DFT results

Crystal & Symmetry & System & Functional & V/N [Å^3/atom] & experiment \\
\hline
ZnCoB & P4/nmm & - & LDA & 9.8 & - \\
MgY2Rh2 & Immm & at 6 GPa & GGA-PBEsol & 19.2 & - \\
RhAlLi2O4 & P2/m & - & N12 & 8.6 & - \\
pyrite-type MgO2 & - & - & HISS & 9.3 & - \\
CrB-type TaB & - & +1.5% uniaxial strain along [001] & CHGNet 0.3.0 (machine-learned potential) & 11.3 & unstrained TaB (Cmcm): volume 11.21 Å³/atom (diffraction) \\
Al2NP & Pmc21 & - & GGA-PBEsol & 14.7 & - \\
PtNi5 & P2/m & - & r²SCAN & 11.4 & - \\
PbGe2Si2 & Imm2 & - & r²SCAN & 24.7 & - \\
Lu4InGaN6 & P2/m & - & PET-OMat-S (machine-learned potential) & 12.8 & - \\
Hf3NbTa4Ge4 & Amm2 & - & HSE & 18.0 & - \\
NbTiP2 & P-3m1 & - & PBEsol+SOC & 15.4 & - \\
AlGa2Rh3 & P4/mmm & - & HSE & 13.3 & - \\